DFT results

compound & space group & case & measured & theory & remark & result \\
\hline
Cs3NbSeTe3 & R3m & - & - & r2SCAN & without LO-TO splitting & highest zone-center phonon frequency 318 cm⁻¹ \\
orthorhombic TiSe$_2$ (titanium diselenide) & Pbcn, No. 60 & - & TiSe2 (P-3m1): volume 21.60 Å³/atom (diffraction) & LDA & - & volume 20.4 Å³ per atom \\
tetragonal Hg$_2$SrSi$_2$ & I4/mmm, No. 139 & - & - & LAK & doubtful: it includes the strain energy of another functional's geometry & formation energy 0.34 eV per atom \\
tetragonal IrRu$_2$Hf$_3$ & P4/mmm, No. 123 & - & - & PBEsol & - & volume 16.7 Å³ per atom \\
Al4SbP3 & P21 & - & - & HISS & - & calculated band gap 1.50 eV \\
monoclinic La$_2$O$_3$ (lanthanum oxide) & C2/m, No. 12 & - & La2O3 (P-3m1): band gap 5.7 eV & HSE06 & - & calculated band gap 5.33 eV \\
SbN9 & R-3 & at 6 GPa & - & GW (G₀W₀@PBEsol) & - & calculated smallest direct gap 3.566 eV \\
cubic Cr$_3$Si (trichromium silicide) & Pm-3n, No. 223 & - & - & LDA & - & density of states within about 0.4 eV of the Fermi level 0.672 states/eV per atom \\
K2NiF4-type dicalcium silicate & - & (100) in-plane biaxial strain of +1% & unstrained Ca2SiO4 (β (larnite), P21/c): refractive index 1.715 (at 589 nm) & HSE06+BSE & - & refractive index at 589 nm with excitons 1.965 \\
La2Y2O4TeSe & Amm2 & -1% biaxial strain in the (001) plane & - & GAM & - & mean electronic relative permittivity 6.997; long-wavelength refractive index (mean over directions) 2.645 \\
tetragonal CdKI$_2$Br & P4/mmm, No. 123 & - & - & LDA & without LO-TO splitting & highest zone-center phonon frequency 176 cm⁻¹ \\
Na2PbI4 & Cmmm & +2.4% biaxial strain in the (001) plane, other dimensions held & - & PBEsol & without LO-TO splitting & highest zone-center phonon frequency 150 cm⁻¹ \\
tetragonal Pb$_2$ScTaO$_6$ (lead scandium tantalate) & P4/mmm, No. 123 & - & - & PBEsol & doubtful & mean electron effective mass 0.44 electron masses \\
HgZn3Te4 & P3m1 & - & - & r2SCAN & - & volume 30.2 Å³ per atom \\
Rb2Pt3Te4 & Fmmm & - & - & r2SCAN & doubtful & hole mass (harmonic mean over directions) 0.497 m_e \\
tetragonal PbHfO$_4$ & I4$_1$/a, No. 88 & - & - & r2SCAN & - & formation energy -2.33 eV per atom \\
In2Te3 & I41md & - & In2Te3 (F-43m): formation enthalpy -47 kcal/mol (298 K) & PET-OMat-S (machine-learned potential) & - & formation energy -0.32 eV per atom \\
orthorhombic Ga$_2$O$_3$ (gallium oxide) & Pbcn, No. 60 & under uniaxial strain of -1% in the [001] direction & - & MACE-MPA-0 (machine-learned potential) & - & energy relative to the unstrained cell 0.785 meV/atom; uniaxial stress, positive in tension -2.617 GPa \\
tetragonal NbTa$_3$Pt$_4$ & I4/mmm, No. 139 & in the Pt$_4$NbV$_3$ lattice & - & HSE06 & - & calculated band gap 0.00 eV \\
AgTlSnCl3F3 & P1 & - & - & PBEsol & - & static dielectric constant 8.8 \\
CaO (calcium oxide) & - & under uniaxial strain of -1.6% in the [110] direction & unstrained CaO (NaCl type, Fm-3m): static permittivity 11.8 & r²SCAN+D3(BJ) & - & static dielectric constant 13.3 \\
B3 beryllium sulfide & - & - & cohesive energy 824 kJ/mol (heats of formation) & AFQMC & - & cohesive energy 4.568 eV/atom \\
rhombohedral AlZnScO$_4$ & R3m, No. 160 & - & - & r2SCAN & - & volume 10.8 Å³ per atom \\
cubic SnSr$_6$S$_8$ & Fm-3m, No. 225 & - & - & r2SCAN & - & hole mass (harmonic mean over directions) 0.669 m_e \\
rhombohedral CsClF$_6$ & R-3m, No. 166 & under uniaxial strain of -2% in the [11-20] direction & - & LDA & - & energy relative to the unstrained cell 0.251 meV/atom; uniaxial stress, positive in tension -0.208 GPa \\
orthorhombic AgYSSe & Cmm2, No. 35 & - & - & GW (G₀W₀@PBEsol) & - & calculated band gap 1.70 eV \\
Ta2HfB6 & P6/mmm & - & - & SCAN & - & calculated band gap 0.00 eV \\
tetragonal CuRhMg$_4$ & I422, No. 97 & applied [110]–[001] shear of +6.75% & - & LDA & - & calculated band gap 0.00 eV \\
monoclinic HfRb$_2$Cl$_2$Br$_4$ & C2/m, No. 12 & - & - & HISS & - & calculated smallest direct gap 4.962 eV \\
monoclinic InTlNa$_2$Br$_4$ & P2/m, No. 10 & - & - & r2SCAN & - & lowest optical phonon at the zone centre (negative if imaginary) 27.71 cm⁻¹; mean electronic relative permittivity 3.760; long-wavelength refractive index (mean over directions) 1.939 \\
tetragonal GaInBa$_6$O$_{10}$ & I-42m, No. 121 & - & - & r2SCAN & - & volume 17.7 Å³ per atom \\
tetragonal MgCaCs$_2$As$_2$ & P-4m2, No. 115 & - & - & r²SCAN+rVV10 & - & volume 33.3 Å³ per atom \\